Simulation summary

CuSrSF (P4/nmm), (100) surface plane, 17.5 Å thick film by HISS -> calculated band gap 3.04 eV; vs observed: bulk CuSrSF (P4/nmm): band gap = 3.1 eV
Pt2FeTi (I4/mmm) by PET-OMat-S (machine-learned potential) -> atomic volume 14.5 Å³ per atom
La2PtCuGe4 (Amm2), (010) surface, 4.3 Å film by r2SCAN -> calculated band gap 0.00 eV
ordered CdSe0.5Te0.5 (P3m1) by PBE0 -> calculated largest gap near E_F 1.682 eV, calculated E_gap (HOMO-LUMO) 1.682 eV
Pb3Mg3P2TeO14 (P321) by ωB97X -> calculated largest gap near E_F 9.565 eV, calculated E_gap (HOMO-LUMO) 9.565 eV; vs observed: band gap = 4.96 eV (trigonal)
HfNbSe2Te2 (Cm) by HSE06+D3(BJ) (remark: doubtful: the average over energy may be far from the value at the Fermi level itself, and can even change the other way) -> DOS within ~0.4 eV of E_F 0.406 states/eV per atom
RuMoV2 (P4/mmm), neutral Va(V) defect, 32-site supercell, all Δμ = 0 relative to the elemental phases by vdW-DF2 (remark: doubtful: it includes the strain energy of another functional's geometry) -> energy of formation 1.77 eV
AlRbSbH (R3m), (11-20) surface plane, 17.5 Å thick film by LDA (remark: doubtful: it includes the strain energy of another functional's geometry) -> surface energy 0.44 J m-2
Al7Au2Sr3 (C2/m), Hg(Al) defect (7-fold site), 1 out of 21 by HSE06 -> DOS within ~0.4 eV of E_F 0.354 states/eV per atom
Sr2MgS3 (P-3m1), (10-10) surface, 10.5 Å film by r2SCAN -> calculated smallest direct gap 1.936 eV
Ca3Ni7SiGe (R3m) by PBEsol -> ΔH_f -0.39 eV/atom
AlKSe2 (C2/c) by MVS -> median energy of optical excitations 7.528 eV